First-principles data

LDA run on LaNiSi in I41md finished: lattice parameter along the a axis = 4.113 Å, unit cell dimension c = 13.63 Å, mass per unit volume = 6.500 g/cm³, average nearest-neighbor distance ⟨d_NN⟩ = 2.541 Å, shortest Ni–neighbor distance in the first coordination shell = 2.314 Å, longest Ni–neighbour distance in the first coordination sphere = 2.329 Å; vs experiment: a = 4.178, c = 14.066 Å (powder XRD)